Simulation summary

formula; space group; theory; theoretical bandgap [eV]; experimental value
orthorhombic HfRhZr; Fmmm, orthorhombic; r2SCAN; 0.00; -
monoclinic Br4In2Zn; P21, monoclinic; r2SCAN+rVV10; 2.85; -
Lu(NO2)Cl2; Amm2; rev-vdW-DF2; 2.49; -
trigonal BaK2O2; P-3m1, trigonal; HSE06; 3.76; -
tetragonal In5Sb; P-42m, tetragonal; r2SCAN+rVV10; 0.00; -
CaIn2P2; P-3m1; HSE06; 0.89; -
orthorhombic Cs2HfSe3; Cmcm, orthorhombic; HSE06; 2.38; -
hexagonal BeSi3Zr2; P-6m2, hexagonal; r2SCAN; 0.00; -
CaMg(TeO3)2; R-3; HSE06; 3.72; -
tetragonal Ac2O6TeTh2; P4/nmm, tetragonal; DD-r2SCANH with spin-orbit coupling; 3.32; -
rhombohedral Au3K3Sb2; R-3m, rhombohedral; r2SCAN+rVV10; 1.12; -
Pd5ZnSe; P4/mmm; r2SCAN+rVV10; 0.00; -
orthorhombic chromium antimony trisulfide; Pnma, orthorhombic; HSE06; 1.71; band gap = 0.9 eV (resistivity against temperature)
tetragonal silver selenide; P4/nmm, tetragonal; HSE06; 1.70; Ag2Se (β): band gap = 0.07 eV
Li4SrP2; R-3m; HSE06; 1.64; -
Cs2Te3; Cmc21; HSE06; 1.17; -
tetragonal AlNaTe2; I4/mcm, tetragonal; DD-r2SCANH with spin-orbit coupling; 2.37; -
monoclinic AsPZn; P21, monoclinic; HSE06; 1.79; -
orthorhombic MgO4Rb2Si; Cmc21, orthorhombic; DD-r2SCANH with spin-orbit coupling; 7.81; -
hexagonal B2OsTc; P-6m2, hexagonal; r2SCAN; 0.00; -
rhombohedral CNTi2; R-3m, rhombohedral; r2SCAN; 0.00; -
Ba2AsCl; I41/amd; G0W0 with spin-orbit coupling; 1.50; -
trigonal Br2CaGa2Se2; P3m1, trigonal; rev-vdW-DF2; 1.00; -
hexagonal Be2HSc; P-6m2, hexagonal; r2SCAN; 0.00; -
monoclinic hafnium carbodiimide; C2/m, monoclinic; HSE06; 3.41; -
Ru2HfIn; Fm-3m; r2SCAN; 0.00; -
orthorhombic IPbTeTl; Cmc21, orthorhombic; r2SCAN+rVV10; 1.49; -
monoclinic lead pyrovanadate; C2/c, monoclinic; G0W0 with spin-orbit coupling; 4.30; -
monoclinic BiF4Tl; C2/m, monoclinic; HSE06; 4.48; -
WOCl3; Imm2; HSE06; 1.39; -
tetragonal P2ThY; P4/nmm, tetragonal; r2SCAN; 0.00; -
rhombohedral HI2Sc; R3m, rhombohedral; DD-r2SCANH with spin-orbit coupling; 3.05; -